First-principles data

cubic antiperovskite Ca3GeO (Pm-3m), +0.75% strain applied along the [001] axis / DFT-HSE06 / computed bandgap 0.47 eV [lab value: unstrained Ca3GeO (Imma): band gap 0.8 eV (powder, diffuse reflectance)]